Within PET-MAD-S 1.6 (machine-learned potential), SnHgAg2S4 (space group I-42m) is found to have a single-crystal elastic constant C44 of 16.25 GPa, a Poisson's ratio (Voigt–Reuss–Hill average) of 0.400, a longitudinal wave speed cL in a polycrystal of 3.507 km s⁻¹, a polycrystalline shear wave velocity of 1.431 km s⁻¹ and a θD from elastic constants of 165.4 K.

Within PET-MAD-S 1.6 (machine-learned potential), Al2CuLiS4 (space group I-4) is found to have a single-crystal elastic constant C44 of 41.71 GPa, a Poisson's ratio (Voigt–Reuss–Hill average) of 0.297, a longitudinal wave speed cL in a polycrystal of 6.131 km s⁻¹, a polycrystalline shear wave velocity of 3.295 km s⁻¹ and a θD from elastic constants of 410.6 K.

Zn3Cd2SeTe4 (space group R3m) was studied in Stillinger-Weber (force field), where its single-crystal elastic constant C44 equals 19.17 GPa, its Poisson's ratio (Voigt–Reuss–Hill average) equals 0.310, its longitudinal wave speed cL in a polycrystal equals 3.714 km s⁻¹, its polycrystalline shear wave velocity equals 1.950 km s⁻¹ and its θD from elastic constants equals 210.6 K.

Within PET-OMat-S (machine-learned potential), TiZr4TaN6 (space group P4mm) is found to have a single-crystal elastic constant C44 of 93.12 GPa, a Poisson's ratio (Voigt–Reuss–Hill average) of 0.288, a longitudinal wave speed cL in a polycrystal of 7.157 km s⁻¹, a polycrystalline shear wave velocity of 3.905 km s⁻¹ and a θD from elastic constants of 573.8 K.

Ga7P3Bi2Sb2 (space group R3m) was studied in PET-OMat-S (machine-learned potential), where its single-crystal elastic constant C44 equals 24.61 GPa, its Poisson's ratio (Voigt–Reuss–Hill average) equals 0.270, its longitudinal wave speed cL in a polycrystal equals 3.932 km s⁻¹, its polycrystalline shear wave velocity equals 2.209 km s⁻¹ and its θD from elastic constants equals 244.2 K.

AlInPd2 (space group P4/mmm) was studied in MACE-MPA-0 (machine-learned potential), where its single-crystal elastic constant C44 equals 40.40 GPa, its Poisson's ratio (Voigt–Reuss–Hill average) equals 0.369, its longitudinal wave speed cL in a polycrystal equals 4.270 km s⁻¹, its polycrystalline shear wave velocity equals 1.943 km s⁻¹ and its θD from elastic constants equals 257.8 K.

IrBaSiO6 (space group P312) was studied in PBEsol (remark: doubtful), where its single-crystal elastic constant C44 equals 34.85 GPa, its Poisson's ratio (Voigt–Reuss–Hill average) equals 0.342, its longitudinal wave speed cL in a polycrystal equals 5.184 km s⁻¹, its polycrystalline shear wave velocity equals 2.538 km s⁻¹ and its θD from elastic constants equals 354.7 K.

Within MACE-MPA-0 (machine-learned potential), MoAg2Cu (space group I4/mmm) is found to have a single-crystal elastic constant C44 of 62.62 GPa, a Poisson's ratio (Voigt–Reuss–Hill average) of 0.367, a longitudinal wave speed cL in a polycrystal of 4.332 km s⁻¹, a polycrystalline shear wave velocity of 1.987 km s⁻¹ and a θD from elastic constants of 264.1 K.

CoNbO3 (space group R-3) was studied in PBEsol (remark: not the ground state), where its single-crystal elastic constant C44 equals 42.10 GPa, its largest atomic spin magnetic moment equals 1.945 Bohr magnetons, its Poisson's ratio (Voigt–Reuss–Hill average) equals 0.448, its longitudinal wave speed cL in a polycrystal equals 5.511 km s⁻¹, its polycrystalline shear wave velocity equals 1.695 km s⁻¹ and its θD from elastic constants equals 261.9 K.

Within PET-OMat-S (machine-learned potential), Al3Fe2Mn (space group P4/mmm) is found to have a single-crystal elastic constant C44 of 130.2 GPa, a Poisson's ratio (Voigt–Reuss–Hill average) of 0.277, a longitudinal wave speed cL in a polycrystal of 6.849 km s⁻¹, a polycrystalline shear wave velocity of 3.804 km s⁻¹ and a θD from elastic constants of 548.2 K.

Mn5Mg2Se2Te5 (space group R3m) was studied in SevenNet-0 (machine-learned potential) (remark: not the ground state), where its single-crystal elastic constant C44 equals 6.70 GPa, its Poisson's ratio (Voigt–Reuss–Hill average) equals 0.391, its longitudinal wave speed cL in a polycrystal equals 3.584 km s⁻¹, its polycrystalline shear wave velocity equals 1.519 km s⁻¹ and its θD from elastic constants equals 162.9 K.

Ni5Mn (space group P-6m2) was studied in PET-OMat-S (machine-learned potential), where its single-crystal elastic constant C44 equals 60.79 GPa, its Poisson's ratio (Voigt–Reuss–Hill average) equals 0.318, its longitudinal wave speed cL in a polycrystal equals 5.808 km s⁻¹, its polycrystalline shear wave velocity equals 3.002 km s⁻¹ and its θD from elastic constants equals 452.8 K.

Within PET-OMat-S (machine-learned potential), Li3Ti2Hf (space group P4/mmm) is found to have a single-crystal elastic constant C44 of 44.85 GPa and a Poisson's ratio (Voigt–Reuss–Hill average) of 0.317.

Zr2Nb2CN3 (space group P4mm) was studied in PET-OMAD-S (machine-learned potential), where its single-crystal elastic constant C44 equals 108.5 GPa, its Poisson's ratio (Voigt–Reuss–Hill average) equals 0.253, its longitudinal wave speed cL in a polycrystal equals 7.520 km s⁻¹, its polycrystalline shear wave velocity equals 4.324 km s⁻¹ and its θD from elastic constants equals 636.6 K.

Within GAM, Cs4RbAgO2Te (space group P4/mmm) is found to have a single-crystal elastic constant C44 of 4.67 GPa, a highest zone-center phonon frequency of the computed cell of 442.4 cm-1, a ΔE_mix vs. P4/mmm Cs5AgO2Te and P4/mmm Rb5AgO2Te of 6.140 meV atom⁻¹, a Poisson's ratio (Voigt–Reuss–Hill average) of 0.323, a longitudinal wave speed cL in a polycrystal of 2.505 km s⁻¹ and a polycrystalline shear wave velocity of 1.281 km s⁻¹.

HfNbP2 (space group R3m) was studied in MACE-MPA-0 (machine-learned potential), where its single-crystal elastic constant C44 equals 100.6 GPa, its Poisson's ratio (Voigt–Reuss–Hill average) equals 0.252, its longitudinal wave speed cL in a polycrystal equals 5.225 km s⁻¹, its polycrystalline shear wave velocity equals 3.010 km s⁻¹ and its θD from elastic constants equals 389.6 K.

Within PBEsol, LaBa3C4 (space group I4/mmm) is found to have a single-crystal elastic constant C44 of 27.53 GPa, a Poisson's ratio (Voigt–Reuss–Hill average) of 0.312, a longitudinal wave speed cL in a polycrystal of 3.731 km s⁻¹, a polycrystalline shear wave velocity of 1.951 km s⁻¹ and a θD from elastic constants of 231.2 K.

Within SevenNet-0 (machine-learned potential), RhLaF6 (space group R-3) is found to have a single-crystal elastic constant C44 of 21.11 GPa, a Poisson's ratio (Voigt–Reuss–Hill average) of 0.159, a longitudinal wave speed cL in a polycrystal of 2.662 km s⁻¹, a polycrystalline shear wave velocity of 1.695 km s⁻¹ and a θD from elastic constants of 216.4 K.

Within PET-OMat-S (machine-learned potential), Mo3TaHf2 (space group P4mm) is found to have a single-crystal elastic constant C44 of 39.39 GPa, a Poisson's ratio (Voigt–Reuss–Hill average) of 0.357, a longitudinal wave speed cL in a polycrystal of 4.332 km s⁻¹, a polycrystalline shear wave velocity of 2.045 km s⁻¹ and a θD from elastic constants of 261.8 K.

LaFBrI (space group R3m) was studied in PET-MAD-S 1.6+D3(BJ) (machine-learned potential), where its single-crystal elastic constant C44 equals 6.26 GPa and its Poisson's ratio (Voigt–Reuss–Hill average) equals 0.282.

FeCoSi2 (space group P4/mmm) was studied in MACE-MPA-0 (machine-learned potential), where its single-crystal elastic constant C44 equals 152.4 GPa, its Poisson's ratio (Voigt–Reuss–Hill average) equals 0.322, its longitudinal wave speed cL in a polycrystal equals 8.588 km s⁻¹, its polycrystalline shear wave velocity equals 4.399 km s⁻¹ and its θD from elastic constants equals 675.7 K.

Within MACE-MPA-0 (machine-learned potential), TiWZn4 (space group P4/mmm) (remark: doubtful: it relaxed to a cell whose proportions differ from the given one's by over 8%) is found to have a single-crystal elastic constant C44 of 101.7 GPa, a Poisson's ratio (Voigt–Reuss–Hill average) of 0.323, a longitudinal wave speed cL in a polycrystal of 4.736 km s⁻¹, a polycrystalline shear wave velocity of 2.423 km s⁻¹ and a θD from elastic constants of 331.1 K.

Al4RhLaSi2 (space group P4/mmm) was studied in PET-OMat-S (machine-learned potential), where its single-crystal elastic constant C44 equals 62.49 GPa, its Poisson's ratio (Voigt–Reuss–Hill average) equals 0.284, its longitudinal wave speed cL in a polycrystal equals 5.909 km s⁻¹, its polycrystalline shear wave velocity equals 3.243 km s⁻¹ and its θD from elastic constants equals 407.5 K. In the lab, Al4RhLaSi2 (P4/mmm) shows a Debye temperature of 414 K (tetragonal, isostructural to EuRhAl4Si2, single crystal, calorimetric, heat capacity).

MgY2S3 (space group P-3m1) was studied in SevenNet-l3i5 (machine-learned potential), where its single-crystal elastic constant C44 equals 40.15 GPa, its Poisson's ratio (Voigt–Reuss–Hill average) equals 0.332, its longitudinal wave speed cL in a polycrystal equals 5.354 km s⁻¹, its polycrystalline shear wave velocity equals 2.687 km s⁻¹ and its θD from elastic constants equals 327.4 K.

Within SevenNet-0 (machine-learned potential), PdSrO3 (space group P6_322) is found to have a single-crystal elastic constant C44 of 34.80 GPa, a Poisson's ratio (Voigt–Reuss–Hill average) of 0.341, a longitudinal wave speed cL in a polycrystal of 4.872 km s⁻¹, a polycrystalline shear wave velocity of 2.392 km s⁻¹ and a θD from elastic constants of 319.0 K.

Within PET-OMat-S (machine-learned potential), SrGeS2 (space group R-3m) is found to have a single-crystal elastic constant C44 of 46.26 GPa, a Poisson's ratio (Voigt–Reuss–Hill average) of 0.244, a longitudinal wave speed cL in a polycrystal of 5.095 km s⁻¹, a polycrystalline shear wave velocity of 2.964 km s⁻¹ and a θD from elastic constants of 338.3 K.

Within PBEsol, SnRaNa2Se4 (space group I-42m) is found to have a single-crystal elastic constant C44 of 10.53 GPa, a highest zone-center phonon frequency of the computed cell of 228.8 cm-1, a Poisson's ratio (Voigt–Reuss–Hill average) of 0.369, a longitudinal wave speed cL in a polycrystal of 2.797 km s⁻¹, a polycrystalline shear wave velocity of 1.273 km s⁻¹ and a θD from elastic constants of 137.3 K.

RuMoBaAs2 (space group I-4m2) was studied in SevenNet-0 (machine-learned potential), where its single-crystal elastic constant C44 equals 17.52 GPa, its Poisson's ratio (Voigt–Reuss–Hill average) equals 0.363, its longitudinal wave speed cL in a polycrystal equals 3.440 km s⁻¹, its polycrystalline shear wave velocity equals 1.597 km s⁻¹ and its θD from elastic constants equals 190.5 K.

RbInO2 (space group R3m) was studied in MACE-MPA-0 (machine-learned potential), where its single-crystal elastic constant C44 equals 20.99 GPa, its Poisson's ratio (Voigt–Reuss–Hill average) equals 0.304, its longitudinal wave speed cL in a polycrystal equals 4.709 km s⁻¹, its polycrystalline shear wave velocity equals 2.499 km s⁻¹ and its θD from elastic constants equals 327.4 K.

Within PET-OMat-S (machine-learned potential), Al7P3As2Sb2 (space group R3m) is found to have a single-crystal elastic constant C44 of 31.87 GPa, a Poisson's ratio (Voigt–Reuss–Hill average) of 0.264, a hardness (Vickers, empirical estimate) of 5.439 GPa, a longitudinal wave speed cL in a polycrystal of 5.807 km s⁻¹, a polycrystalline shear wave velocity of 3.290 km s⁻¹ and a θD from elastic constants of 377.3 K.

Within LDA, ZnCuNiMg (space group F-43m) is found to have a single-crystal elastic constant C44 of 107.2 GPa and a Poisson's ratio (Voigt–Reuss–Hill average) of 0.331.

Within PET-MAD-S 1.6+D3(BJ) (machine-learned potential), AlCaSbO (space group P6_3mc) is found to have a single-crystal elastic constant C44 of 36.82 GPa, a Poisson's ratio (Voigt–Reuss–Hill average) of 0.252, a longitudinal wave speed cL in a polycrystal of 5.252 km s⁻¹, a polycrystalline shear wave velocity of 3.026 km s⁻¹ and a θD from elastic constants of 362.9 K.